{"compound": "monoclinic Na₂SbInTe₄", "space_group": "P2/m", "method": "AM05", "remark": "doubtful: it includes the strain energy of another functional's geometry", "formation energy [eV per atom]": -0.5}
{"compound": "orthorhombic PbSnSrTe₃", "space_group": "Imm2", "method": "LDA", "remark": "doubtful: it includes the strain energy of another functional's geometry", "formation energy [eV per atom]": -0.8}
{"compound": "hexagonal Cu₅W", "space_group": "P6̄2m", "method": "LDA", "formation energy [eV per atom]": 0.3}
{"compound": "monoclinic Nb₄S₇Se", "space_group": "Cm", "method": "r2SCAN+D3(BJ)", "formation energy [eV per atom]": -1.2}
{"compound": "hexagonal Pt₆SrB₂", "space_group": "P6/mmm", "method": "optB86b-vdW", "formation energy [eV per atom]": -0.5}
{"compound": "tetragonal TaScP₂", "space_group": "I4₁/amd", "method": "PET-OMAD-S (machine-learned potential)", "formation energy [eV per atom]": -1.1}
{"compound": "tetragonal SnCaTe₂", "space_group": "P4/mmm", "method": "GGA-PBEsol", "formation energy [eV per atom]": -1.0}
{"compound": "cubic CuPtCaSr", "space_group": "F4̄3m", "method": "GGA-PBEsol", "formation energy [eV per atom]": -0.4}
{"compound": "beta-Nb2N", "space_group": "P-31m", "method": "SCAN+rVV10", "formation energy [eV per atom]": -1.1, "experiment": "formation enthalpy = -255.6 kJ/mol, or -0.8832 eV/atom (298.15 K, combustion bomb calorimetry)"}
{"compound": "orthorhombic Al₃Ga₂N₃As₂", "space_group": "Imm2", "method": "SCAN", "remark": "doubtful: it includes the strain energy of another functional's geometry", "formation energy [eV per atom]": -0.6}
{"compound": "BeCu2GeTe4", "space_group": "I-42m", "method": "HSE06", "formation energy [eV per atom]": -0.3}
{"compound": "monoclinic HfHgLaAs₃", "space_group": "P2₁/m", "method": "r²SCAN", "formation energy [eV per atom]": -0.9}
{"compound": "Hf2MoAg", "space_group": "Fm-3m", "method": "HSE06", "remark": "doubtful: it includes the strain energy of another functional's geometry", "formation energy [eV per atom]": 0.0}
{"compound": "hexagonal PdHfGe", "space_group": "P6₃mc", "method": "MS2", "formation energy [eV per atom]": -0.8}
{"compound": "orthorhombic Pt₂Ta", "space_group": "Cmcm", "method": "r²SCAN", "formation energy [eV per atom]": -0.8}
{"compound": "Al2ScSn", "space_group": "P4/mmm", "method": "rSCAN", "formation energy [eV per atom]": -0.3}